First-principles data

Compound & Space group & Case & Method & Remark & Result & experiment \\
\hline
A15 trivanadium silicide & - & under 8 GPa pressure & LAK & - & mean atomic volume 12.8 A^3/atom & V3Si (Pm-3n) at ambient pressure: volume 13.30 Å³/atom (diffraction) \\
bismuth niobate & Cmmm & - & PET-OMAD-S (machine-learned potential) & - & K0 154 GPa & - \\
W3Mo5 & Cmm2 & - & PBEsol & - & DOS within ~0.2 eV of EF 0.586 states/eV per atom & - \\
In2GeSiO7 & Cm & +1.6% biaxial strain in the (100) plane & mBJ & - & calculated minimum direct energy gap 4.627 eV & - \\
A-site-ordered perovskite SrCu3Ru4O12 & - & - & PBE & - & formation energy from the elements -1.06 eV atom⁻¹ & - \\
LaGaGe & I41md & - & r2SCAN & - & DOS within ~0.2 eV of EF 0.319 states/eV per atom & - \\
HZO & Cm & - & PBEsol & - & mean atomic volume 14.5 A^3/atom & - \\
VNbO4 & Cmmm & (001) in-plane biaxial strain of +1% & r2SCAN & - & DOS within ~0.2 eV of EF 0.339 states/eV per atom; electron spin polarization in an energy window around EF 95.09 %; highest spin magnetic moment among all atomic sites 1.779 μB; E_strained − E_unstrained 4.671 meV per atom; average in-plane stress (tensile positive) 3.894 GPa & - \\
wolframite-type magnesium tungsten oxide & P2/c & - & AM05 & doubtful & harmonic average of the effective mass of holes over crystal directions 2.427 mₑ & - \\
CuPt-ordered Ga2PAs & R3m & - & PBEsol & - & mean atomic volume 21.3 A^3/atom & - \\
RuSi2 & Fm-3m & - & r2SCAN+rVV10 & - & DOS within ~0.2 eV of EF 0.683 states/eV per atom; mean Fermi speed 6.165 10⁵ m/s & - \\
Bi2Br3I3 & - & ultrathin sheet & r2SCAN & doubtful & IP 7.05 eV & - \\
Hf2ZrTi2N5 & Imm2 & (001) in-plane biaxial strain of +1% & PBEsol & - & DOS within ~0.2 eV of EF 0.360 states/eV per atom; E_strained − E_unstrained 3.580 meV per atom; average in-plane stress (tensile positive) 5.253 GPa & - \\
diopside (calcium magnesium metasilicate) & C2/c & under biaxial strain of +2% in the (001) plane, other dimensions fixed & rigid-ion Morse (force field) & - & E_strained − E_unstrained 6.302 meV per atom; average in-plane stress (tensile positive) 4.202 GPa & - \\
Li2TaNbO6 & R-3 & shear strain of +2.25% between the [11-20] and [1-100] directions & HSE06@PBE & - & calculated minimum direct energy gap 4.809 eV & - \\
NaTlH4N2 & Pm & under 3 GPa pressure & HSE06@PBE & - & calculated minimum direct energy gap 1.822 eV & - \\
WMo & Pmm2 & uniaxial strain ∥ [010]: -2.4% & rev-vdW-DF2 & - & DOS within ~0.2 eV of EF 0.540 states/eV per atom & - \\
LiLaMo2O8 & I-4 & at 4 GPa & PBE & - & mean atomic volume 13.0 A^3/atom & - \\
TiSTe & - & ultrathin sheet & PBE & - & DOS within ~0.2 eV of EF 0.431 states/eV per atom & - \\
GaAlO3 & Cm & - & mBJ & - & harmonic average of the effective mass of holes over crystal directions 4.088 mₑ & - \\
CuPbAl2S5 & P3m1 & - & LAK & - & DOS within ~0.2 eV of EF 0.527 states/eV per atom & - \\
VTi3Si4 & Pmmm & - & PET-OMat-S (machine-learned potential) & - & mean atomic volume 14.2 A^3/atom & - \\
PbBi & P4/mmm & on the lattice of NaBi & PBE & - & K0 68 GPa & - \\
Dy2FeSbAs & Cmcm & - & PBE & - & length of lattice vector a 4.454 Å; unit-cell edge length b 7.651 Å; unit-cell edge length c 13.20 Å & - \\
strontium magnesium niobate & P-3m1 & uniaxial strain ∥ [11-20]: +0.5% & RPBE & doubtful: it includes the strain energy of another functional's geometry & E_strained − E_unstrained -1.069 meV per atom & - \\
In2O3 & C2/m & +1% biaxial strain in the (100) plane & PBEsol & - & effective mass of electrons 0.15 mₑ & unstrained In2O3 (Ia-3): electron mass 0.3 m_e (density-of-states) \\
Fe2CoPd & P4/mmm & shear strain of +4.5% between the [100] and [001] directions & WC & - & DOS within ~0.2 eV of EF 0.972 states/eV per atom; mean Fermi speed 3.499 10⁵ m/s; electron spin polarization in an energy window around EF -62.44 %; highest spin magnetic moment among all atomic sites 2.731 μB & - \\
MoSeTe & - & ultrathin sheet, in-plane strain: -1.2%, biaxial & PBEsol & doubtful & IP 5.51 eV & - \\
PbZr3O4F6 & Fm-3m & under 16 GPa pressure & HSE06@PBE & - & calculated minimum direct energy gap 4.686 eV & - \\
ZrSn3S8 & - & sheet, +2.4% biaxial strain in its plane & HSE06 & - & calculated minimum direct energy gap 1.955 eV & - \\
Hf3MoC4 & R-3m & - & PET-MAD-S 1.6 (machine-learned potential) & without LO-TO splitting & highest optical phonon frequency at Γ 681 1/cm & - \\
TlI & - & sheet, +1% biaxial strain in its plane & PBE & - & effective mass of electrons 0.30 mₑ & - \\